Simulation summary

When Ga substituting for Sn (next to 2 C) in Sn2Si2CGe3 (Pmm2) (12.5% Ga) is calculated with r2SCAN meta-GGA, the density of electronic states g(E) within roughly 0.4 eV on either side of the Fermi level is 0.131 states/eV per atom. We ran DFT (PBE) on a sheet of Sn2SiGeS8 and found that its formation energy from the elements is -0.3 eV per atom. We ran SevenNet-0 (machine-learned potential) on M'-LuTaO4 (P2/c) (remark: doubtful: it relaxed to a cell whose proportions differ from the given one's by over 8%) and found that its mean atomic volume is 13 Å^3/atom. As measured, LuTaO4 (P2/c) has a volume of 11.92 Å³/atom (diffraction). We ran r2SCAN meta-GGA on an isolated sheet of platinum telluride PtTe (R$\bar{3}$m) (2L) and found that its E$_{vac}$ − E$_{F}$ is 4.7 eV. When the (100) facet of Cr$_{2}$PAs (Pmn2$_{1}$) (4.7-Å-thick slab) is calculated with DFT (PBE) (remark: doubtful: it includes the strain energy of another functional's geometry), the surface formation energy is 1.7 J/m². When trigonal Te (P3121) is calculated with DFT (PBEsol), the a is 4.314 Å and the lattice constant c is 5.964 Å. In the lab, it shows a = 4.457, c = 5.927 Å (hexagonal). When a neutral Hf vacancy (V_Hf) (site 4 of 4) in a sheet of Hf₆Ta₂TeSSe₁₄ (24-atom cell, from the pure elements) is calculated with DFT (PBE), the E$_{f}$ is 5.0 eV. We ran DFT (PBE) on a neutral H interstitial in cubic Ag2O (Pn-3m) (24-atom cell, O-rich) and found that its E$_{f}$ is -0.1 eV. When the (001) facet of tungsten ruthenium oxide WRuO$_{4}$ (P$\bar{4}$2$_{1}$m) (11.3-Å-thick slab) is calculated with DFT (PBE) (remark: doubtful: it includes the strain energy of another functional's geometry), the surface formation energy is 1.7 J/m². When the (111) surface of fluorite-type CoSi2 (Fm-3m) (15.3 Å film) is calculated with WC (remark: doubtful: it includes the strain energy of another functional's geometry), the surface formation energy is 1.7 J/m². We ran DFT (PBEsol) on the (11$\bar{2}$0) facet of Tl$_{3}$AsSe$_{3}$ (R3m) (9.8-Å-thick slab) and found that its electron affinity (EA) is 3.6 eV. When an isolated sheet of CdPTe$_{3}$ (R$\bar{3}$) (2L) is calculated with HSE06@PBE, the calculated lowest direct bandgap is 1.251 eV.